According to HSE06, orthorhombic perovskite TbScO3 has an optical permittivity ε_opt of 4.12, a refractive index n of 2.03, a birefringence magnitude of 0.050, a sub-bandgap reflectance of 0.116 and an electronic polarizability α_e of 7.49 Å³ per formula unit. Measurements on it find an electronic permittivity of 4.2 (single crystal, oscillator fit of polarized infrared reflectivity). Measurements on TbScO3 (Pnma) find a refractive index of 2.11 (film, ellipsometry at 400 nm).

According to r²SCAN, Sr3DyRhO6 [#167] (for T = 600 K) has a cutoff frequency for 50% of the phonon heat transport of 66 1/cm and a cutoff frequency for 90% of the phonon heat transport of 178 1/cm.

At the r²SCAN + SOC level, Ba2SrBN3 [#123] (remark: The undoped crystal's own electrons and holes change the coefficient by 10 μV/K or more up to 10¹⁸ per cm³ at 900 K, and the second set's often at heavier doping and lower temperature too. Those values hang on the gap, and on giving electrons and holes the same relaxation time. r2SCAN usually makes a gap too narrow. HSE06 gives these bands a gap of 1.80 eV) shows an intrinsic σ/τ along the a axis at 600 K of 0.00013 ×10¹⁸ per Ω m s, an intrinsic σ/τ along the a axis at 900 K of 0.010 ×10¹⁸ per Ω m s, a σ_c/τ (undoped, 600 K) of 0.00016 ×10¹⁸ per Ω m s and a σ_c/τ (undoped, 900 K) of 0.012 ×10¹⁸ per Ω m s.

At the r²SCAN level, Y2BiSb [R-3m] shows a TCR at 300 K of 0.36 % per K, a 77 K resistivity of 4.4 micro-ohm cm, an electrical resistivity ρ at 300 K of a 8 nm wire oriented along the most favourable of the three axes of 120 micro-ohm cm, a current-weighted average electron MFP ⟨ℓ⟩ at 300 K of 30 nm, a Drude lifetime τ_D at T = 300 K of 41 fs and an electronic thermal conductivity from the Wiedemann–Franz law at 300 K of 28 W m-1 K-1.

At the r²SCAN+rVV10 level, RbTbCdTe3 [#63] shows a maximum phonon wavenumber of 173 1/cm, a highest LO phonon frequency at Γ of 173 1/cm, an average phonon frequency of 91 1/cm, a Θ_D from the first moment of the phonon DOS of 174 K, a largest phonon band gap of 0 1/cm and a zero-point energy of 16.9 meV per atom.

According to r²SCAN + SOC, mobile holes (h⁺) in CaGaTaO5 [#15] has a Seebeck coefficient α for a doping density of 1e+18/cm³ at 600 K of 776 μV K⁻¹, a Seebeck coefficient α for a doping density of 1e+19/cm³ at 600 K of 578 μV K⁻¹, a Seebeck coefficient α for a doping density of 1e+20/cm³ at 600 K of 380 μV K⁻¹ and a Seebeck coefficient α for a doping density of 1e+21/cm³ at 600 K of 187 μV K⁻¹.

At the r²SCAN+U level, La2MgVO6 [#148] shows an E above hull of 0.0 meV per atom and a crystal density of 6.26 g/cm³.

At the r²SCAN level, Bi14O16(SeO4)5 [#5] shows a maximum polar LO phonon wavenumber of 910 1/cm.